Computed values

Q: What does r2SCAN+rVV10 give for GaGeAsS (P3m1)?
A: The Pugh ratio (K/G) is 1.53, the longitudinal acoustic velocity is 3.77 km s⁻¹, the vt is 2.23 km s⁻¹, the mean acoustic wave velocity is 2.47 km s⁻¹, the Debye temperature TD is 258 K and the minimum lattice thermal conductivity is 0.56 W/mK.

Task: estimate the r2SCAN+rVV10 result for C12H15N3O (P-1).
Answer: Pugh ratio (K/G) 2.11, longitudinal acoustic velocity 3.82 km s⁻¹, vt 2.06 km s⁻¹, mean acoustic wave velocity 2.30 km s⁻¹, Debye temperature TD 334 K and minimum lattice thermal conductivity 1.1 W/mK

Q: What does r2SCAN meta-GGA give for Ba2SrGa2Si2 (Immm) (remark: metallic, and in good metals electrons carry most of the heat)?
A: The Pugh ratio (K/G) is 1.46, the longitudinal acoustic velocity is 4.00 km s⁻¹, the vt is 2.39 km s⁻¹, the mean acoustic wave velocity is 2.65 km s⁻¹, the Debye temperature TD is 256 K and the minimum lattice thermal conductivity is 0.51 W/mK.

Q: What does r2SCAN+rVV10 give for Sr4Pd (I4/mmm) (remark: metallic, and in good metals electrons carry most of the heat)?
A: The Pugh ratio (K/G) is 1.53, the longitudinal acoustic velocity is 3.04 km s⁻¹, the vt is 1.80 km s⁻¹, the mean acoustic wave velocity is 1.99 km s⁻¹, the Debye temperature TD is 166 K and the minimum lattice thermal conductivity is 0.29 W/mK.

In experiments on Co2SiO4 (Pnma), the mean speed of sound is 4.039 km/s (measured elastic constants) and the Debye temperature is 548 K (single crystal, from elastic constants, mean sound speed from measured single-crystal elastic constants). In experiments on Co2SiO4 (olivine, Pnma), the longitudinal speed of sound is 7.004 km/s (single crystal, 298 K, Hill average of single-crystal constants, resonance) and the transverse speed of sound is 3.63 km/s (298 K, Hill average from measured single-crystal elastic constants, resonance).
Q: What does r2SCAN+U give for spinel Co2SiO4?
A: The Pugh ratio (K/G) is 2.35, the longitudinal acoustic velocity is 8.02 km s⁻¹, the vt is 4.18 km s⁻¹, the mean acoustic wave velocity is 4.68 km s⁻¹, the Debye temperature TD is 654 K and the minimum lattice thermal conductivity is 2.0 W/mK.

Task: estimate the r2SCAN meta-GGA result for ErAuIn (P-62m) (remark: metallic, and in good metals electrons carry most of the heat).
Answer: Pugh ratio (K/G) 2.30, longitudinal acoustic velocity 3.58 km s⁻¹, vt 1.88 km s⁻¹, mean acoustic wave velocity 2.10 km s⁻¹, Debye temperature TD 223 K and minimum lattice thermal conductivity 0.52 W/mK

Q: What does r2SCAN meta-GGA give for La2Cu2O5 (C2/c)?
A: The Pugh ratio (K/G) is 2.32, the longitudinal acoustic velocity is 5.69 km s⁻¹, the vt is 2.98 km s⁻¹, the mean acoustic wave velocity is 3.33 km s⁻¹, the Debye temperature TD is 423 K and the minimum lattice thermal conductivity is 1.2 W/mK.

Q: What does r2SCAN meta-GGA give for Zr6PtSn (Pm-3) (remark: metallic, and in good metals electrons carry most of the heat)?
A: The Pugh ratio (K/G) is 2.41, the longitudinal acoustic velocity is 4.65 km s⁻¹, the vt is 2.40 km s⁻¹, the mean acoustic wave velocity is 2.69 km s⁻¹, the Debye temperature TD is 290 K and the minimum lattice thermal conductivity is 0.69 W/mK.

Q: What does r2SCAN meta-GGA give for Sc2MgSnN (P4/mmm) (remark: metallic, and in good metals electrons carry most of the heat)?
A: The Pugh ratio (K/G) is 1.35, the longitudinal acoustic velocity is 6.61 km s⁻¹, the vt is 4.04 km s⁻¹, the mean acoustic wave velocity is 4.46 km s⁻¹, the Debye temperature TD is 515 K and the minimum lattice thermal conductivity is 1.2 W/mK.

Task: estimate the r2SCAN meta-GGA result for CaMgPdGe2 (I-4m2) (remark: metallic, and in good metals electrons carry most of the heat).
Answer: Pugh ratio (K/G) 1.74, longitudinal acoustic velocity 5.05 km s⁻¹, vt 2.88 km s⁻¹, mean acoustic wave velocity 3.20 km s⁻¹, Debye temperature TD 354 K and minimum lattice thermal conductivity 0.83 W/mK

Q: What does r2SCAN meta-GGA give for TlCu3Se2 (C2/m)?
A: The Pugh ratio (K/G) is 2.78, the longitudinal acoustic velocity is 2.94 km s⁻¹, the vt is 1.45 km s⁻¹, the mean acoustic wave velocity is 1.63 km s⁻¹, the Debye temperature TD is 179 K and the minimum lattice thermal conductivity is 0.45 W/mK.

Task: estimate the r2SCAN meta-GGA result for LaPdGeSi2 (I4mm) (remark: metallic, and in good metals electrons carry most of the heat).
Answer: Pugh ratio (K/G) 2.05, longitudinal acoustic velocity 5.16 km s⁻¹, vt 2.80 km s⁻¹, mean acoustic wave velocity 3.13 km s⁻¹, Debye temperature TD 348 K and minimum lattice thermal conductivity 0.84 W/mK

Task: estimate the r2SCAN meta-GGA result for La5InAl4 (P4/mmm) (remark: metallic, and in good metals electrons carry most of the heat).
Answer: Pugh ratio (K/G) 1.77, longitudinal acoustic velocity 4.09 km s⁻¹, vt 2.32 km s⁻¹, mean acoustic wave velocity 2.58 km s⁻¹, Debye temperature TD 252 K and minimum lattice thermal conductivity 0.52 W/mK

Task: estimate the r2SCAN meta-GGA result for La2Co2AlC (Immm) (remark: metallic, and in good metals electrons carry most of the heat).
Answer: Pugh ratio (K/G) 2.82, longitudinal acoustic velocity 4.52 km s⁻¹, vt 2.22 km s⁻¹, mean acoustic wave velocity 2.49 km s⁻¹, Debye temperature TD 277 K and minimum lattice thermal conductivity 0.70 W/mK

Task: estimate the r2SCAN meta-GGA result for Mg5Au4Al4 (I4/m) (remark: metallic, and in good metals electrons carry most of the heat).
Answer: Pugh ratio (K/G) 2.66, longitudinal acoustic velocity 4.22 km s⁻¹, vt 2.11 km s⁻¹, mean acoustic wave velocity 2.37 km s⁻¹, Debye temperature TD 267 K and minimum lattice thermal conductivity 0.67 W/mK

Q: What does r2SCAN meta-GGA give for Sc3Ni7Ga2 (R-3m) (remark: metallic, and in good metals electrons carry most of the heat)?
A: The Pugh ratio (K/G) is 2.06, the longitudinal acoustic velocity is 6.03 km s⁻¹, the vt is 3.27 km s⁻¹, the mean acoustic wave velocity is 3.65 km s⁻¹, the Debye temperature TD is 456 K and the minimum lattice thermal conductivity is 1.2 W/mK.

Task: estimate the r2SCAN meta-GGA result for BaPd3Sn2 (P6mm) (remark: metallic, and in good metals electrons carry most of the heat).
Answer: Pugh ratio (K/G) 3.18, longitudinal acoustic velocity 3.77 km s⁻¹, vt 1.78 km s⁻¹, mean acoustic wave velocity 2.00 km s⁻¹, Debye temperature TD 211 K and minimum lattice thermal conductivity 0.51 W/mK

Q: What does r2SCAN meta-GGA give for RhTaO4 (I41md)?
A: The Pugh ratio (K/G) is 2.65, the longitudinal acoustic velocity is 6.61 km s⁻¹, the vt is 3.31 km s⁻¹, the mean acoustic wave velocity is 3.71 km s⁻¹, the Debye temperature TD is 494 K and the minimum lattice thermal conductivity is 1.5 W/mK.

Task: estimate the r2SCAN meta-GGA result for Sc5ZrAs6 (C2/m) (remark: metallic, and in good metals electrons carry most of the heat).
Answer: Pugh ratio (K/G) 1.49, longitudinal acoustic velocity 5.98 km s⁻¹, vt 3.56 km s⁻¹, mean acoustic wave velocity 3.94 km s⁻¹, Debye temperature TD 429 K and minimum lattice thermal conductivity 0.98 W/mK

Q: What does r2SCAN meta-GGA give for ErCo2Si2 (I4/mmm) (remark: metallic, and in good metals electrons carry most of the heat)?
A: The Pugh ratio (K/G) is 1.48, the longitudinal acoustic velocity is 6.24 km s⁻¹, the vt is 3.72 km s⁻¹, the mean acoustic wave velocity is 4.12 km s⁻¹, the Debye temperature TD is 507 K and the minimum lattice thermal conductivity is 1.3 W/mK.

Task: estimate the r2SCAN meta-GGA result for La4Ga2Ge5 (P2/m) (remark: metallic, and in good metals electrons carry most of the heat).
Answer: Pugh ratio (K/G) 1.48, longitudinal acoustic velocity 4.58 km s⁻¹, vt 2.73 km s⁻¹, mean acoustic wave velocity 3.03 km s⁻¹, Debye temperature TD 310 K and minimum lattice thermal conductivity 0.66 W/mK

Task: estimate the r2SCAN meta-GGA result for Rh4GeSb3 (Pm) (remark: metallic, and in good metals electrons carry most of the heat).
Answer: Pugh ratio (K/G) 2.31, longitudinal acoustic velocity 4.92 km s⁻¹, vt 2.58 km s⁻¹, mean acoustic wave velocity 2.88 km s⁻¹, Debye temperature TD 329 K and minimum lattice thermal conductivity 0.82 W/mK

Task: estimate the r2SCAN meta-GGA result for Mg5ZnGa (P4/mmm) (remark: metallic, and in good metals electrons carry most of the heat).
Answer: Pugh ratio (K/G) 2.03, longitudinal acoustic velocity 5.01 km s⁻¹, vt 2.73 km s⁻¹, mean acoustic wave velocity 3.05 km s⁻¹, Debye temperature TD 329 K and minimum lattice thermal conductivity 0.77 W/mK

Q: What does r2SCAN meta-GGA give for HfAsSe (Immm) (remark: metallic, and in good metals electrons carry most of the heat)?
A: The Pugh ratio (K/G) is 1.44, the longitudinal acoustic velocity is 4.70 km s⁻¹, the vt is 2.82 km s⁻¹, the mean acoustic wave velocity is 3.12 km s⁻¹, the Debye temperature TD is 341 K and the minimum lattice thermal conductivity is 0.78 W/mK.